Calculated properties

| crystal | space group | system | measured | method | remark | result |
|---|---|---|---|---|---|---|
| orthorhombic Mo3ReS8 | Pmm2, no. 25 | - | - | GFN1-xTB (tight binding) | doubtful: it relaxed to a cell whose proportions differ from the given one's by over 8% | lowest optical phonon at the zone centre (negative if imaginary) 18.11 cm⁻¹ |
| orthorhombic Ag2Co2AlGaO6 | Pmm2, no. 25 | -1.2% biaxial strain in the (001) plane | - | DFT-PBE | not the ground state | density of states within about 0.4 eV of the Fermi level 0.345 states/eV per atom; spin polarisation near the Fermi level -89.13 %; largest spin moment on one atom 2.378 μB; energy relative to the unstrained cell 2.202 meV/atom; mean in-plane stress, positive in tension -2.498 GPa |
| cubic diamond (C) | - | - | volume 5.67 Å³/atom (diffraction) | DFT-PBE | - | volume 6 Å³ per atom |
| MoSi2-type TaNi2 | - | at 15 GPa | - | WC | - | calculated band gap 0.0 eV |
| tetragonal Co2NiAl | I4/mmm, no. 139 | - | - | DFT-PBEsol | - | lattice constant a 3.518 Å; lattice constant c 7.070 Å; density 7.725 g/cm³; mean distance to the nearest neighbour 2.488 Å; shortest distance from Ni to its first shell of neighbours 2.488 Å; longest distance from Ni to its first shell of neighbours 2.494 Å |
| PtPdNi2 | C2/m | - | - | DFT-PBE | - | net magnetic moment 0.5 μB per atom |
| IrOTe | P3m1 | - | - | PBE+rVV10L | - | volume 17 Å³ per atom |
| orthorhombic HfTiGe2Si2 | F222, no. 22 | -1% uniaxial strain along [100] | - | DFT-PBEsol | - | density of states within about 0.2 eV of the Fermi level 0.349 states/eV per atom; uniaxial stress, positive in tension -2.535 GPa |
| orthorhombic Fe3Co2Ni | Cmmm, no. 65 | - | - | DFT-PBE | - | net magnetic moment 2.1 μB per atom |
| hexagonal AlB3N4 | P-6m2, no. 187 | at 4 GPa | - | r2SCAN+D3(BJ) | - | change in volume -8.831 % |
| monoclinic LiMnO2 | P2/c, no. 13 | at 6 GPa | - | revPBE | - | net magnetic moment 0.0 μB per atom |
| GeSiO4 | C2221 | +2% uniaxial strain along [001], other dimensions held | - | HSE06@PBE | - | calculated smallest direct gap 6.321 eV |
| orthorhombic NaLiGa2Se4 | C222_1, no. 20 | +1% uniaxial strain along [010] | - | DFT-PBEsol | - | hole mass (harmonic mean over directions) 0.728 m_e; energy relative to the unstrained cell 0.145 meV/atom; uniaxial stress, positive in tension 0.184 GPa |
| gamma-TiCu | - | - | formation enthalpy -22.2 kJ/mol (powder, calorimetry) | SevenNet-0 (machine-learned potential) | - | formation energy -0.2 eV per atom |
| tetragonal NbTe4 | P4/mcc, no. 124 | - | volume 27.67 Å³/atom (diffraction) | MACE-MPA-0 (machine-learned potential) | - | volume 29 Å³ per atom |
| ScNiSb | F-43m | on the lattice of LuNiSb | - | DFT-PBEsol | - | shear modulus (Hill average) 60.42 GPa; Young's modulus (Hill average) 146.0 GPa; elastic constant C11 166.2 GPa; elastic constant C12 41.83 GPa; elastic constant C44 59.27 GPa |